{"formula": "Au3In4Sn2", "sg": "I-4m2, #119", "xc": "PET-OMat-S (machine-learned potential)", "average volume per atom [Å^3/atom]": 25.3}
{"formula": "Ge2PtSe2Te2", "sg": "C2/m, #12", "xc": "rVV10", "K_0 [GPa]": 36}
{"formula": "B2Pd13", "sg": "P-1, #2", "case": "Cd substitutional on Pd (Cd_Pd) (site 6 of 7), substituted fraction x = 1/26", "xc": "DFT-r2SCAN", "unit-cell edge length a [Å]": 4.910, "lattice parameter b [Å]": 6.297, "lattice parameter c [Å]": 7.651, "average distance from the dopant site to its nearest neighbor [Å]": 2.433, "volume change per atom [%]": 1.080}
{"formula": "Sn3PtS8", "sg": "P2/m", "xc": "r2SCAN+D3(BJ)", "ΔE_f [eV/atom]": -0.57}
{"formula": "Mg2ZnZr2", "case": "(001)-oriented film, approximately 10 Å thick, indexed in the ordered unit cell, with In on the outermost Mg sites", "xc": "DFT-HSE06", "computed band gap E_g [eV]": 0.00}
{"formula": "ZnV2O4", "sg": "I41/amd", "case": "Si substituting for Zn, 1 in 4", "xc": "DFT-r2SCAN", "remark": "not the ground state; doubtful", "unit-cell edge length a [Å]": 5.888, "lattice parameter c [Å]": 8.369, "doped-site bond distance d_avg, averaged over the 4 nearest neighbours [Å]": 1.657, "volume change per atom [%]": -1.266}
{"formula": "FeNi4Pd3", "sg": "I4/mmm, #139", "xc": "SOGGA", "net magnetic moment μ [μB per atom]": 0.82}
{"formula": "AuCaCu4", "sg": "F-43m, #216", "xc": "DFT-PBEsol", "density of electronic states g(E) within roughly 0.4 eV on either side of the Fermi level [states/eV per atom]": 0.419}
{"formula": "AlAsO4", "sg": "P21", "xc": "optPBE-vdW", "remark": "doubtful", "harmonic mean of the directional hole effective masses [m_e]": 3.544}
{"formula": "AlCo2Si(110) slab", "sg": "Fm-3m, #225", "case": "5.9 Å thick", "xc": "BEEF-vdW", "net magnetic moment μ [μB per atom]": 0.01}
{"formula": "GaAl2N3", "sg": "P4/nmm", "case": "neutral N interstitial, 48-atom cell", "xc": "r2SCAN+D4", "remark": "doubtful", "total spin moment m_s of the cell [μ_B]": 0.500, "maximum site-projected spin moment [μ_B]": 0.155}
{"formula": "Fe5Sn(10-10) slab", "sg": "P-3m1, #164", "case": "14.2 Å thick", "xc": "PET-OMat-S (machine-learned potential)", "E_surf [J m⁻²]": 1.98}
{"formula": "Al2NP", "sg": "Cm", "xc": "DFT-HSE06", "separation of the closest pair of atoms [Å]": 1.896}
{"formula": "Li2S3Te(001) slab", "sg": "P21/c, #14", "case": "7.7 Å thick", "xc": "DFT-r2SCAN", "remark": "doubtful: it includes the strain energy of another functional's geometry", "E_surf [J m⁻²]": 0.21}
{"formula": "Hf3ZrMo2Ge4", "sg": "Amm2", "xc": "PET-OMat-S (machine-learned potential)", "K_0 [GPa]": 154}
{"formula": "CoAs2O6", "sg": "P-31m", "xc": "EV93", "remark": "not the ground state", "computed band gap E_g [eV]": 1.06}
{"formula": "Cu3SbSe4", "sg": "Pmn21, #31", "xc": "DFT-HSE06", "density of electronic states g(E) within roughly 0.4 eV on either side of the Fermi level [states/eV per atom]": 0.087}
{"formula": "GaHfPd", "sg": "P-62c, #190", "xc": "DFT-r2SCAN", "density of electronic states g(E) within roughly 0.4 eV on either side of the Fermi level [states/eV per atom]": 0.369}
{"formula": "AlHf2N MAX phase", "xc": "PET-OMat-S (machine-learned potential)", "remark": "without LO-TO splitting", "highest Γ-point phonon frequency [cm^-1]": 526}
{"formula": "Li3PS4", "sg": "Pmn21, #31", "xc": "WC", "computed largest eigenvalue gap in the neighborhood of the Fermi level [eV]": 2.859, "computed energy gap between occupied and unoccupied states [eV]": 2.859}
{"formula": "Ge2MgRh2Sr", "sg": "P4mm, #99", "case": "Sn substitutional on Ge (Sn_Ge) (site 1 of 2), substituted fraction x = 1/8", "xc": "DFT-r2SCAN", "density of electronic states g(E) within roughly 0.4 eV on either side of the Fermi level [states/eV per atom]": 0.382}
{"formula": "TiTaMo2", "sg": "Cmcm", "case": "(001) surface, 9.0 Å film", "xc": "DFT-PBEsol", "work function [eV]": 4.65}
{"formula": "AlIrRhZn", "sg": "F-43m, #216", "xc": "DFT-HSE06", "density of electronic states g(E) within roughly 0.4 eV on either side of the Fermi level [states/eV per atom]": 0.213}
{"formula": "Cs2I4InRb", "sg": "P2/m, #10", "xc": "DFT-HSE06", "computed largest eigenvalue gap in the neighborhood of the Fermi level [eV]": 3.700, "computed energy gap between occupied and unoccupied states [eV]": 3.700}
{"formula": "Ba2CaS3", "sg": "P-3m1, #164", "case": "As substitutional on S (As_S) (next to 3 Ba and 3 Ca), substituted fraction x = 1/12", "xc": "B3LYP", "computed energy gap between occupied and unoccupied states [eV]": 1.372, "total spin moment m_s of the cell [μ_B]": 1, "maximum site-projected spin moment [μ_B]": 0.339}
{"formula": "Ge5Sn", "sg": "P1, #1", "case": "neutral Ge vacancy (V_Ge) (site 5 of 10), 36-atom supercell, Ge-rich conditions", "xc": "optB88-vdW", "remark": "doubtful: it includes the strain energy of another functional's geometry", "formation enthalpy [eV]": 1.09}
{"formula": "PdRh2Zn3(101) slab", "sg": "P4/mmm, #123", "case": "11.3 Å thick", "xc": "DFT (LDA)", "density of electronic states g(E) within roughly 0.2 eV on either side of the Fermi level [states/eV per atom]": 0.558}
{"formula": "Ba2Au3AgGa4", "sg": "P-4m2", "case": "neutral Ga-on-Au antisite (5-fold site), 30-atom cell, from the pure elements", "xc": "DFT-PBEsol", "formation enthalpy [eV]": 0.30}
{"formula": "B2La3N4(100) slab", "sg": "Immm, #71", "case": "7.2 Å thick", "xc": "HSEsol+SOC", "density of electronic states g(E) within roughly 0.2 eV on either side of the Fermi level [states/eV per atom]": 0.273}
{"formula": "S4SnTi(001) slab", "sg": "P21/c, #14", "case": "9.1 Å thick", "xc": "DFT-HSE06", "computed lowest direct band-gap energy E_dir [eV]": 1.037}
{"formula": "NbSiTa(110) slab", "sg": "Fmmm, #69", "case": "8.8 Å thick", "xc": "DFT-r2SCAN", "E_surf [J m⁻²]": 2.55}
{"formula": "Ca3O8V2", "sg": "C2/m, #12", "case": "Pd substitutional on Ca (Pd_Ca) (site 1 of 2), substituted fraction x = 1/12", "xc": "r2SCAN+rVV10", "remark": "doubtful: the cell's symmetry or starting geometry may have kept it from a lower structure", "computed largest eigenvalue gap in the neighborhood of the Fermi level [eV]": 1.359, "computed energy gap between occupied and unoccupied states [eV]": 1.359, "measured": "undoped Ca3O8V2 (R3c): optical gap 3.55 eV (powder, UV-vis diffuse reflectance onset)"}